Calculated properties

| Formula | Space group | Case | Functional | Remark | Result | measured |
|---|---|---|---|---|---|---|
| stannite Cu$_{2}$CdGeTe$_{4}$ | - | at 1 GPa | r2SCAN meta-GGA | - | a-axis length 6.145 Å; cell length c 11.92 Å; D$_{calc}$ 6.070 g/cm³; average distance from each atom to its closest neighbor 2.597 Å; shortest Cd–X distance (X in the first shell) 2.822 Å; first-shell Cd bond distance (max.) 2.822 Å | Cu2CdGeTe4 (tetragonal, I-42m) at ambient pressure: a = 6.127 Å (X-ray diffraction), density 6.05 g/cm³ |
| NaNCO | No. 63 | - | r2SCAN meta-GGA | without LO-TO splitting | ω$_{max}$(Γ) 2200 cm^-1 | - |
| YCo | Cmcm | on the lattice of YGe | r2SCAN meta-GGA | - | softest optical mode frequency at q = 0 (negative if unstable) 99.29 cm^-1 | - |
| IrPtCu$_{2}$Al$_{4}$ | No. 156 | - | SOGGA | - | mean density of states in a window of roughly ±0.2 eV centred on E$_{F}$ 0.291 states/eV per atom | - |
| Pb$_{4}$SSe$_{2}$Te | No. 10 | -0.8% biaxial strain in the (001) plane | GFN1-xTB (tight binding) | without LO-TO splitting | ω$_{max}$(Γ) 226 cm^-1 | - |
| cubic perovskite CaNbO3 | Pm-3m | - | r2SCAN meta-GGA | - | mean density of states in a window of roughly ±0.2 eV centred on E$_{F}$ 0.239 states/eV per atom; G$_{Hill}$ 70.05 GPa; VRH Young's modulus 187.5 GPa; elastic modulus C$_{11}$ 386.1 GPa; elastic modulus C$_{12}$ 97.30 GPa; elastic modulus C$_{44}$ 41.16 GPa | - |
| RbAu$_{2}$PSe$_{4}$ | No. 23 | - | r²SCAN-L | - | harmonic mean of the directional hole effective masses 0.666 m_e | - |
| TaAlRu3 | Cmcm | - | DFT (PBEsol) | - | softest optical mode frequency at q = 0 (negative if unstable) 77.51 cm^-1 | - |
| Ta5WCN5 | P3m1 | - | SevenNet-0 (machine-learned potential) | without LO-TO splitting | ω$_{max}$(Γ) 678 cm^-1 | - |
| PtIn2 | Fm-3m | - | PET-OMat-S (machine-learned potential) | - | volume 23 Å3/atom | volume 21.48 Å³/atom (diffraction) |
| NbPt | Pmma | +1.6% uniaxial strain along [001], other dimensions held | r2SCAN meta-GGA | - | softest optical mode frequency at q = 0 (negative if unstable) 82.62 cm^-1 | - |
| Li$_{4}$Sn$_{2}$Se$_{3}$STe$_{2}$ | No. 1 | - | DFT (PBEsol) | - | static ε$_{r}$ 9 | - |
| Al$_{3}$GaS$_{2}$Se$_{4}$ | No. 8 | - | DFT (PBEsol) | - | K$_{0}$ 28 GPa | - |
| Pd$_{2}$PtSn | No. 123 | -3% biaxial strain in the (001) plane | DFT (PBEsol) | without LO-TO splitting | ω$_{max}$(Γ) 225 cm^-1 | - |
| Ga$_{4}$AlP$_{4}$As | No. 44 | -1.6% biaxial strain in the (010) plane | r2SCAN meta-GGA | - | softest optical mode frequency at q = 0 (negative if unstable) 72.72 cm^-1; average electronic part of the relative permittivity 9.173; mean long-wavelength refractive index 3.029 | - |
| AsF$_{3}$ | No. 63 | - | GW (G0W0@HSE06) | - | computed minimum direct energy gap 7.560 eV | - |
| HfPtNiZn | No. 216 | - | DFT (PBEsol) | - | softest optical mode frequency at q = 0 (negative if unstable) 110.8 cm^-1 | - |
| La$_{2}$CuAl$_{7}$ | No. 99 | - | PET-OMAD-S (machine-learned potential) | - | volume 20 Å3/atom | - |
| monoclinic Cu$_{2}$GeS$_{3}$ | - | +0.5% biaxial strain in the (010) plane | M06-SX | - | computed band gap E$_{g}$ 1.5 eV | unstrained Cu2GeS3 (Cc): band gap 1.59 eV (exciton photoluminescence) |
| Ba2YTaO6 | I4/m | - | evGW0@r²SCAN | - | computed minimum direct energy gap 5.491 eV | Ba2YTaO6 (Fm-3m): band gap 4.6 eV (powder, diffuse reflectance) |
| HfMoS3Te | P3m1 | at 4 GPa | r²SCAN+D3(BJ) | - | a-axis length 3.309 Å; cell length c 12.47 Å; D$_{calc}$ 6.999 g/cm³; average distance from each atom to its closest neighbor 2.515 Å; shortest S–X distance (X in the first shell) 2.429 Å; first-shell S bond distance (max.) 2.452 Å | - |
| NbWGe$_{2}$Si$_{2}$ | No. 65 | - | r2SCAN meta-GGA | - | enthalpy of formation -0.2 eV/atom | - |
| Al$_{4}$NP$_{3}$ | No. 160 | - | HSE06 hybrid DFT | - | computed band gap E$_{g}$ 1.2 eV | - |
| WMoSSe3 | P3m1 | - | RPA@r²SCAN | - | enthalpy of formation -0.8 eV/atom | - |
| Ta$_{4}$Mn | No. 87 | - | r²SCAN+rVV10 | - | mean density of states in a window of roughly ±0.2 eV centred on E$_{F}$ 0.772 states/eV per atom | - |
| Si$_{5}$C | No. 156 | -1.6% biaxial strain in the (0001) plane | HSE06 hybrid DFT | - | softest optical mode frequency at q = 0 (negative if unstable) 106.8 cm^-1 | - |
| CdZn$_{3}$Se$_{2}$Te$_{2}$ | No. 8 | - | AM05 | - | harmonic mean of the directional hole effective masses 0.198 m_e | - |
| CuGa$_{3}$As$_{2}$Se$_{2}$ | No. 115 | at 3 GPa | OFR2 | - | computed minimum direct energy gap 0.315 eV | - |
| V$_{2}$MoS$_{5}$Te | No. 156 | on the lattice of W2MoS5Te | rVV10 | - | magnetic moment per atom 0.2 μ_B/atom | - |
| CdZn2S2Se | Imm2 | - | LDA (VWN) | - | computed minimum direct energy gap 0.981 eV | - |
| RbYS2 | P-3m1 | on the lattice of RbScS2 | RS-DDH | - | computed minimum direct energy gap 3.826 eV | - |
| HfSi$_{3}$C$_{4}$ | No. 115 | - | DFT (PBEsol) | - | enthalpy of formation -0.1 eV/atom | - |